DFT results

crystal; symmetry; case; method; result; experiment
BSb; Fmm2; -; HSE06; theoretical band gap 0.00 eV; -
PbF2; Fm-3m; -; PBEsol; average volume per atom 17.0 Å3/atom; volume = 17.38 Å³/atom (diffraction)
SnSiO4; I-4; -; PBEsol; average volume per atom 17.9 Å3/atom; -
w-BN; P63mc; at 10 GPa; GFN1-xTB (tight binding); average volume per atom 5.8 Å3/atom; BN (F-43m) at ambient pressure: volume = 5.91 Å³/atom (diffraction)
AuIn2; Fm-3m; -; r2SCAN; electrical resistivity at 300 K 7.8 μΩ·cm; resistivity = 6.3 μΩ cm (273 K)
CaAlSiH; P3m1; -3% biaxial strain in the (0001) plane, other dimensions held; GW (G0W0@PBE); theoretical band gap 0.82 eV; -
hexagonal close-packed Y; -; 1 GPa; PET-OMAD-S (machine-learned potential); "VRH shear modulus G 21.66 GPa; E_Hill 54.69 GPa; single-crystal elastic constant C11 66.48 GPa; single-crystal elastic constant C12 21.49 GPa; single-crystal elastic constant C13 25.51 GPa; single-crystal elastic constant C33 67.79 GPa"; "Y (P63/mmc) at ambient pressure: shear modulus = 25.6 GPa (CRC handbook value), Young's modulus = 66.29 GPa, C33 = 76.9 GPa; Y (hcp, P63/mmc) at ambient pressure: C11 = 77.9 GPa (single crystal, 300 K), C12 = 28.5 GPa (single crystal, 350 K), C13 = 21 GPa (single crystal, 350 K)"
ThCr2Si2-type LaCo2Si2; I4/mmm; -; LDA; DOS within ~0.2 eV of EF 0.721 states/eV per atom; -
AgNi2Sn; Fm-3m; -; MACE-MPA-0 (machine-learned potential); frequency of the lowest Γ-point optical mode (negative values denote imaginary frequencies) 129.8 cm-1; -
BaAlSi; P-6m2; -; PET-OMAD-S (machine-learned potential); "single-crystal elastic constant C44 35.10 GPa; VRH Poisson's ratio 0.196; polycrystalline longitudinal sound velocity 4.867 km s⁻¹; shear sound speed (polycrystalline) 2.993 km s⁻¹; ΘD (elastic) 328.3 K"; -
IrO2; P42/mnm; -; PBEsol; "phonon contribution to the basal-plane electrical resistivity at 300 K 6.949 μΩ·cm; c-axis electron-phonon resistivity at 300 K 11.28 μΩ·cm; λ 0.156; average distance an electron travels between collisions at 300 K 16.31 nm"; resistivity = 28 μΩ cm (rutile, single crystal, in the basal plane, 300 K, resistivity), resistivity = 49 μΩ cm (rutile, single crystal, along c, 300 K, resistivity)
fluorite-type PtIn2; -; -; PBE+SOC; E_f -0.45 eV/atom; -